Computed values

HSE06@PBE predicts that a (11-20)-oriented surface of Al2GaP3 (space group #156) (thickness t = 3.9 Å) has a calculated E_gap of 2.89 eV. PBEsol predicts that ZnSb2O6 (zinc antimonate) (space group #136) has a calculated E_gap of 0.75 eV. When it is measured, the band gap is 3.35 eV (powder, UV-vis diffuse reflectance). HSE06@PBE predicts that SnPt2S6 (space group P-31m) has a calculated E_gap of 1.92 eV. PBEsol gives NiYSi3 (space group #65) a calculated E_gap of 0.00 eV. In experiments on it, the band gap is 0 eV (a metal, no gap). PBE gives the (0001) surface of α-quartz GeO2 (space group P3221) (9.4 Å film) a calculated E_gap of 3.12 eV. Experimentally, bulk GeO2 (hexagonal, quartz type, P3121) has a band gap of 6.6 eV. LDA gives an ultrathin sheet of GaInSeTe (space group #160) (1L) a calculated E_gap of 0.33 eV. revPBE predicts that an ultrathin sheet of BiSn2Sb3Te8 (space group #8) (1L) has a calculated E_gap of 0.70 eV. r2SCAN predicts that a (010)-oriented surface of Cd4PbS5 (space group #12) (thickness t = 5.8 Å) has a calculated E_gap of 0.22 eV. GW (G₀W₀@PBEsol) predicts that alpha-quartz SiO2 (space group P3221) has a calculated E_gap of 8.83 eV. In experiments on it, the band gap is 8.9 eV (hexagonal, direct). PBE predicts that GeSn3Si2N8 (space group #6) has a calculated E_gap of 1.09 eV. r2SCAN predicts that ZnMg5O6 (space group #65) has a calculated E_gap of 3.58 eV. PBEsol gives a (001)-oriented surface of ZnSiO3 (zinc metasilicate) (space group #12) (thickness t = 16.6 Å) a calculated E_gap of 2.78 eV. GLLB-SC gives a (110)-oriented surface of zinc-blende gallium(III) phosphide (thickness t = 9.7 Å) a calculated E_gap of 1.95 eV. In the lab, bulk GaP (F-43m) shows a band gap of 2.26 eV (approximate). r2SCAN predicts that a (100)-oriented surface of Pt2Ge3 (space group #62) (thickness t = 8.2 Å) has a calculated E_gap of 0.00 eV. GLLB-SC gives GaYO3 (space group #12) a calculated E_gap of 5.75 eV. LDA predicts that a (11-20)-oriented surface of In2PAs (space group #160) (thickness t = 10.6 Å) has a calculated E_gap of 0.91 eV.